RbICl in P-1, No. 2 | HSE06+BSE | ground-state direct-exciton binding energy: 1.935 eV
AsTe2 in C2/m, No. 12, sheared by +4.5% between the [001] and [010] axes | PET-OMat-S (machine-learned potential) | strain energy per atom: 0.902 meV per atom | shearing stress: 0.218 GPa
KGaGeS4 in I-4, No. 82 | r²SCAN+D3(BJ) | formation enthalpy: -0.94 eV per atom
SnHfO3 in R3m, No. 160, under biaxial strain of -4.5% in the (0001) plane | r2SCAN | lowest optical phonon frequency at Γ (imaginary shown as negative): 144.2 cm⁻¹ | average high-frequency dielectric constant: 5.313 | directionally averaged long-wavelength refractive index: 2.305 | birefringence (ne − no): -0.048
sinoite (Si2N2O), under biaxial strain of -0.8% in the (100) plane | G0W0+BSE | n(589 nm) with excitonic effects: 1.853; vs lab value: unstrained Si2N2O (sinoite, Cmc21): refractive index = 1.855 (at 589 nm, greatest principal value)
LuNa2GaS4 in I-4, No. 82 | PET-OMat-S (machine-learned potential) | cell volume per atom: 26.5 A^3/atom
Mg2Cd4TeSSe4 in C2/m, No. 12, under biaxial strain of -2.25% in the (001) plane | AM05 | cell volume per atom: 21.7 A^3/atom
Pb5SnS5Te in P3m1, -1% biaxial strain in the (11-20) plane | r²SCAN+rVV10 | lowest optical phonon frequency at Γ (imaginary shown as negative): 21.27 cm⁻¹
Ga4AlPN3Sb in Cm, No. 8 | PBEsol (remark: doubtful: the cell and its end members may not have kept one structure) | mixing enthalpy with respect to Imm2 Ga4AlP4Sb and Imm2 Ga4AlN4Sb: 89.03 meV per atom
Sr2TaNbF14 in Pm | PBEsol | cell volume per atom: 13.1 A^3/atom
In5PBi2Sb2 in R3m, No. 160, with the lattice vectors of Ga5PBi2Sb2 | r2SCAN | N(E) within ~0.2 eV of EF: 0.041 states/eV per atom
cubic antiperovskite Ca3GeO | BEEF-vdW | cell volume per atom: 21.6 A^3/atom; vs lab value: volume = 21.14 Å³/atom (diffraction)
SrCaO2 in I41/amd, No. 141, uniaxial strain ∥ [110]: -3% | HSEsol | computed min. direct gap: 4.881 eV
Ta3Rh in Pm-3n | PBEsol | bulk modulus: 243 GPa
AlCl3 in R-3, No. 148, under 4.5 GPa pressure | r²SCAN+D3(BJ) (remark: without LO-TO splitting) | ω_max(Γ): 465 cm⁻¹
LuScAl2O6 in R3 | r²SCAN+D3(BJ)-ATM | maximum zone-centre vibrational frequency of the computational cell: 749.3 cm⁻¹ | mixing enthalpy with respect to R3 LuSc3O6 and R3 LuAl3O6: -24.37 meV per atom
CdAlSbSe in R3m, No. 160, under biaxial strain of -1% in the (0001) plane | optB88-vdW | cell volume per atom: 29.6 A^3/atom
LaRuRhAs2 in I-4m2, No. 119 | PET-MAD-S 1.6 (machine-learned potential) | C44: 19.78 GPa | νH: 0.320 | polycrystalline longitudinal sound velocity: 4.037 km s⁻¹ | transverse elastic wave velocity in the polycrystal: 2.076 km s⁻¹ | θD from the mean sound velocity: 258.4 K
LiGeN in P63mc, No. 186 | PBEsol on HSE06 bands + SOC | isotropic average of the electron mobility at T = 300 K: 113.2 cm2/V·s | electron mobility perpendicular to the c axis at 300 K: 125.7 cm2/V·s | μn (∥ c, T = 300 K): 88.24 cm2/V·s | μh (300 K, directional average): 30.84 cm2/V·s | hole mobility in the ab plane at 300 K: 24.16 cm2/V·s | μh (∥ c, 300 K): 44.21 cm2/V·s
Sr2Sb2O7 weberite | GW (G₀W₀@r²SCAN) | computed band gap Eg: 3.85 eV; vs lab value: band gap = 3.86 eV
BaAu2GeSe4 in I222, No. 23, with the lattice vectors of BaAu2SiSe4 | r2SCAN | average nearest-neighbor distance: 2.522 Å | average nearest-neighbor distance at the 4-coordinate Ge site: 2.382 Å
W4AlGe in I422, No. 97 | LDA (remark: doubtful: it includes the strain energy of another functional's geometry) | formation enthalpy: 0.18 eV per atom
Ag2HfAs2 in P-3m1, No. 164 | PET-OMat-S (machine-learned potential) | cell volume per atom: 20.3 A^3/atom
zinc-blende ZnS, uniaxial strain ∥ [001]: -1% | PBEsol+U+D3(BJ)-ATM | lowest optical phonon frequency at Γ (imaginary shown as negative): 294.9 cm⁻¹ | average high-frequency dielectric constant: 5.835 | directionally averaged long-wavelength refractive index: 2.416 | birefringence (ne − no): -0.011; vs lab value: unstrained ZnS (F-43m): electronic permittivity = 5.13; unstrained ZnS (sphalerite, F-43m): refractive index = 2.368 (visible); unstrained ZnS (wurtzite, P63mc): size of the birefringence = 0.004 (single crystal, at 1400 nm)
A15 Ta3Au in Pm-3n, No. 223 | PET-OMAD-S (machine-learned potential) | bulk modulus: 195 GPa
MgCu2SiS2TeSe in P1 | PET-OMAD-S (machine-learned potential) | Hill-averaged shear modulus GH: 23.77 GPa | VRH Young's modulus: 63.80 GPa | maximum zone-centre vibrational frequency of the computational cell: 467.7 cm⁻¹ | mixing enthalpy with respect to C2 MgCu2SiS2Se2 and C2 MgCu2SiS2Te2: 5.592 meV per atom | νH: 0.342 | polycrystalline longitudinal sound velocity: 4.719 km s⁻¹
Sn3As2P in C2/m, No. 12 | r²SCAN+rVV10 | cell volume per atom: 27.2 A^3/atom
FePTe in P21/c, No. 14 | N12 | cell volume per atom: 15.6 A^3/atom
MgTiN2 in R-3m, No. 166, under biaxial strain of +3% in the (0001) plane, other dimensions fixed | PET-OMAD-S (machine-learned potential) | strain energy per atom: 28.54 meV per atom | ⟨σ∥⟩ (tension positive): 14.74 GPa
MgSc3Co2 in P4/mmm, No. 123 | PET-OMat-S (machine-learned potential) | Hill-averaged shear modulus GH: 37.08 GPa | VRH Young's modulus: 94.73 GPa | C11: 142.9 GPa | C12: 42.86 GPa | C13: 52.00 GPa | C33: 79.65 GPa
B4PAsSb2 in Amm2, No. 38, under biaxial strain of -0.75% in the (010) plane | B3LYP | computed min. direct gap: 1.958 eV
Au2In3 in P-3m1, No. 164 | LDA | formation enthalpy: -0.19 eV per atom